Experiment gives Al1 Cu1 (C2/m) a volume of 14.03 Å³/atom (diffraction). With PET-OMAD-S (machine-learned potential), we obtain for rhombohedral Al1 Cu1 [R-3m, no. 166] a volume of 13 Å³ per atom.
When unstrained LiCl (Fm-3m) is measured, the volume is 17.00 Å³/atom (diffraction). With LDA, we obtain for rock-salt lithium chloride [Fm-3m, no. 225] (+1.5% biaxial strain in the (110) plane) a volume of 16 Å³ per atom.
Calculations on ScInN2 [R-3m] with PET-OMAD-S (machine-learned potential) yield a volume of 12 Å³ per atom.
Measurements on Rb (Im-3m) at ambient pressure find a volume of 88.23 Å³/atom (77 K, diffraction). Calculations on Rb [Im-3m] (at 6 GPa) with r²SCAN yield a volume of 48 Å³ per atom.